DFT results

Sb substituting for P (site 3 of 4) in GaAlAsP (space group Pm) (1 in 12) was studied in HSE06@PBE, where its calculated largest spacing between adjacent energy levels near the Fermi level equals 1.909 eV and its calculated E_gap (HOMO-LUMO) equals 1.909 eV.
ZrSiC2 (space group P3m1) was studied in HSE, where its calculated largest spacing between adjacent energy levels near the Fermi level equals 1.863 eV and its calculated E_gap (HOMO-LUMO) equals 1.863 eV.
A neutral S vacancy in CaSeS (space group Cc) (24-atom cell) was studied in PBE+D3(BJ), where its calculated largest spacing between adjacent energy levels near the Fermi level equals 0.809 eV and its calculated E_gap (HOMO-LUMO) equals 0.809 eV.
ordered GaAs0.75P0.25 (space group P-43m) was studied in SCAN, where its calculated largest spacing between adjacent energy levels near the Fermi level equals 0.818 eV and its calculated E_gap (HOMO-LUMO) equals 0.818 eV. As measured, GaAs0.75P0.25 (alloy, F-43m) has a band gap of 1.72 eV (film, photoluminescence).
Within optB86b-vdW, a neutral Ga vacancy (site 2 of 3) in Ga3AlO6 (space group Cm) (40-atom cell) is found to have a calculated largest spacing between adjacent energy levels near the Fermi level of 2.122 eV and a calculated E_gap (HOMO-LUMO) of 0.061 eV. Measurements on Al0.5Ga1.5O3 (alloy, monoclinic beta, C2/m) find a band gap of 5.15 eV (film, XPS energy loss onset).
A neutral Te-on-Zn antisite in ZnTe (32-atom cell) was studied in GGA-PBEsol, where its calculated largest spacing between adjacent energy levels near the Fermi level equals 0.862 eV and its calculated E_gap (HOMO-LUMO) equals 0.862 eV. Experimentally, undoped ZnTe (zinc blende, F-43m) has a band gap of 2.25 eV.
Within GGA-PBE, a neutral La-on-Nb antisite (site 2 of 2) in LaYNb2O8 (space group C2) (24-atom cell) is found to have a calculated largest spacing between adjacent energy levels near the Fermi level of 2.687 eV and a calculated E_gap (HOMO-LUMO) of 0.374 eV.
A neutral Mn-site vacancy (site 1 of 2) in Mn3MgTe4 (space group P-4m2) (32-atom cell) was studied in B3LYP, where its calculated largest spacing between adjacent energy levels near the Fermi level equals 1.678 eV, its calculated E_gap (HOMO-LUMO) equals 0.898 eV, its cell spin magnetic moment equals 3 Bohr magnetons and its maximum local spin moment equals 4.299 Bohr magnetons.